## Sr2CdSb2 (Cmc21), +1% axial strain along [001] at fixed cross-section
DFT-HSE06 results
remark: without LO-TO splitting
highest-frequency Γ mode without LO–TO splitting: 149 cm^-1

## stannite AZTS, +0.5% equibiaxial strain in (001)
CAM-B3LYP results
remark: without LO-TO splitting
highest-frequency Γ mode without LO–TO splitting: 348 cm^-1

## YAuCu (I4mm)
DFT-HSE06 results
remark: without LO-TO splitting
highest-frequency Γ mode without LO–TO splitting: 189 cm^-1

## cubic boron monophosphide, -2.4% axial strain along [001] at fixed cross-section
PET-MAD-S 1.6 (machine-learned potential) results
remark: without LO-TO splitting
highest-frequency Γ mode without LO–TO splitting: 827 cm^-1
expt.: unstrained BP (zinc blende, F-43m): highest zone-centre phonon = 794 cm⁻¹ (300 K, Raman scattering)

## ordered Sn0.25Ge0.125Si0.625 (P3m1), +0.8% equibiaxial strain in (0001)
DFT-PBEsol results
remark: without LO-TO splitting
highest-frequency Γ mode without LO–TO splitting: 448 cm^-1

## Ta2CuCS2 (P3m1)
DFT-PBEsol results
remark: without LO-TO splitting
highest-frequency Γ mode without LO–TO splitting: 667 cm^-1

## 3R-copper indium oxide, +1.5% uniaxial strain parallel to [11-20]
PBEsol+D3 results
remark: without LO-TO splitting
highest-frequency Γ mode without LO–TO splitting: 655 cm^-1
expt.: unstrained CuInO2 (3-layer polytype, R-3m): highest zone-centre phonon = 678 cm⁻¹ (powder, Raman)

## CaAl2Si2O8 (P-3)
DFT-r2SCAN results
remark: without LO-TO splitting
highest-frequency Γ mode without LO–TO splitting: 1181 cm^-1

## B19 VPt, +1.6% uniaxial strain parallel to [010]
optB88-vdW results
remark: without LO-TO splitting
highest-frequency Γ mode without LO–TO splitting: 248 cm^-1

## Ti3Ru (Immm)
DFT-r2SCAN results
remark: without LO-TO splitting
highest-frequency Γ mode without LO–TO splitting: 282 cm^-1

## V5Ir (Cmmm)
MACE-MPA-0 (machine-learned potential) results
remark: without LO-TO splitting
highest-frequency Γ mode without LO–TO splitting: 260 cm^-1

## Li3VS3Se (R3m)
DFT-PBEsol results
remark: without LO-TO splitting
highest-frequency Γ mode without LO–TO splitting: 521 cm^-1

## Ta4W (R-3m)
DFT-PBEsol results
remark: without LO-TO splitting
highest-frequency Γ mode without LO–TO splitting: 175 cm^-1

## Y2NiAuC (P4/mmm)
DFT-HSE06 results
remark: without LO-TO splitting
highest-frequency Γ mode without LO–TO splitting: 704 cm^-1

## BeCd4Se2Te3 (Cm)
SevenNet-l3i5 (machine-learned potential) results
remark: without LO-TO splitting
highest-frequency Γ mode without LO–TO splitting: 459 cm^-1

## ScTi2InC (P4/mmm)
PET-OMat-S (machine-learned potential) results
remark: without LO-TO splitting
highest-frequency Γ mode without LO–TO splitting: 606 cm^-1